Task: estimate the DFT (r2SCAN) result for KBaSrO6I in R3.
Answer: volume per atom 18.2 Å³ per atom

Q: What does DFT (r2SCAN) give for Hg<sub>2</sub>Al in P6<sub>3</sub>mc, #186?
A: The volume per atom is 22.8 Å³ per atom.

Q: What does HSEsol give for zinc-blende InP in F-43m?
A: The volume per atom is 25.0 Å³ per atom.
Measurements on it find a volume of 25.27 Å³/atom (diffraction).

Q: What does DFT (r2SCAN) give for MgCoGa in I4mm, #107?
A: The volume per atom is 14.3 Å³ per atom.

Q: What does PET-OMAD-S (machine-learned potential) give for ZrFeRhGa in F-43m (at 3 GPa)?
A: The volume per atom is 14.0 Å³ per atom.

Q: What does GFN1-xTB (tight binding) give for In4NP2As in R3m (at 6 GPa)?
A: The volume per atom is 22.5 Å³ per atom.

Q: What does MS1 give for Cu<sub>4</sub>S<sub>3</sub>O in I-42m, #121?
A: The volume per atom is 16.0 Å³ per atom.

Q: What does HSE03 give for LaOsSi<sub>3</sub> in Fmm2, #42?
A: The volume per atom is 18.2 Å³ per atom.

Q: What does PET-OMat-S (machine-learned potential) give for CaEuSn<sub>4</sub> in P2/m, #10?
A: The volume per atom is 30.9 Å³ per atom.

Task: estimate the MS-B86bl result for YGaSi2 in P4/mmm.
Answer: volume per atom 18.3 Å³ per atom

Q: What does DFT (r2SCAN) give for ilmenite magnesium titanium trioxide?
A: The volume per atom is 10.2 Å³ per atom.
In the lab, it shows a volume of 10.25 Å³/atom (diffraction).

Task: estimate the hybrid DFT (HSE06) result for Sb<sub>2</sub>Al<sub>3</sub>N<sub>5</sub> in I-4m2, #119 (at 3 GPa).
Answer: volume per atom 12.6 Å³ per atom

Q: What does PBEsol+D3(BJ)-ATM give for strontium orthogermanate (Sr<sub>2</sub>GeO<sub>4</sub>) in I4/mmm, #139?
A: The volume per atom is 12.6 Å³ per atom.

Q: What does r²SCAN+SOC give for NbPd<sub>2</sub> in I4/mmm, #139?
A: The volume per atom is 15.9 Å³ per atom.

Q: What does MACE-MPA-0 (machine-learned potential) give for Hf<sub>2</sub>CoPdGe<sub>2</sub> in P3m1, #156?
A: The volume per atom is 16.6 Å³ per atom.

Task: estimate the DFT (r2SCAN) result for YSc<sub>2</sub>Ga<sub>2</sub>N<sub>5</sub> in I4/mmm, #139.
Answer: volume per atom 11.5 Å³ per atom